| formula | symmetry | system | functional | remark | result | experiment |
|---|---|---|---|---|---|---|
| AlN | #187 | initial symmetry P-6m2 | r²SCAN+rVV10 | - | E_f -1.2 eV per atom | AlN (hexagonal, P63mc): formation enthalpy -318 kJ/mol, or -1.648 eV/atom (298 K) |
| hexagonal diamond Si | - | [1-100] axis strained uniaxially by +0.5% | DFT (LDA) | - | calculated E_g 0.3 eV | unstrained Si (4-layer polytype, P63/mmc): band gap 1.2 eV (optical transmission) |
| In2Al3P2As3 | #160 | at 8 GPa | DFT-PBEsol | without LO-TO splitting | highest phonon wavenumber at q = 0 (without LO–TO splitting) 468 cm^-1 | - |
| pyrite-type ZnSe2 | - | - | WC | - | calculated smallest direct gap 0.887 eV | - |
| Ti4TaGa4Al | C2/m | +2% uniaxial strain along [001] | SevenNet-l3i5 (machine-learned potential) | - | mean atomic volume 16 Å^3/atom | - |
| CaCdBr4 | P2/m | +3% uniaxial strain along [001] | PBE+D3(BJ) | - | total energy per atom referenced to zero strain 2.645 meV/atom; uniaxial tensile stress (negative in compression) 0.932 GPa | - |
| YSc2AlN4 | #139 | [100] axis strained uniaxially by +1% | PET-OMat-S (machine-learned potential) | - | mean atomic volume 12 Å^3/atom | - |
| La2Si2O7 | #11 | +1.5% (001) biaxial strain, out-of-plane dimension fixed | DFT-PBEsol | without LO-TO splitting | highest phonon wavenumber at q = 0 (without LO–TO splitting) 981 cm^-1 | - |
| AgCu5Sb2 | #38 | -2% equibiaxial strain in (001) | PET-OMat-S (machine-learned potential) | - | total energy per atom referenced to zero strain 3.338 meV/atom; mean biaxial stress (tension positive) -1.793 GPa | - |
| ZnNi2O4 | #74 | [100] axis strained uniaxially by -2.25% | MACE-MPA-0 (machine-learned potential) | doubtful | total energy per atom referenced to zero strain -0.761 meV/atom; uniaxial tensile stress (negative in compression) -1.030 GPa | - |
| orthorhombic MoGe2 | - | [001] axis strained uniaxially by +2% | DFT-r2SCAN | - | lattice parameter along the a axis 6.327 Å; b lattice parameter 3.444 Å; c lattice constant 8.750 Å; theoretical density 8.404 g/cm3; avg. NN distance r_NN 2.605 Å; minimum first-shell coordination distance d_min of Ge 2.543 Å | MoGe2 (Pnma): a = 6.343, b = 3.451, c = 8.582 Å (diffraction, on the paper's own axes); unstrained MoGe2 (β, MoSi2 type, I4/mmm): density 8.91 g/cm³ (calculated from X-ray cell) |
| rock-salt ZrC | Fm-3m | at 15 GPa | PET-MAD-S 1.6 (machine-learned potential) | - | mean atomic volume 12 Å^3/atom | ZrC (Fm-3m) at ambient pressure: volume 12.98 Å³/atom (298 K, diffraction) |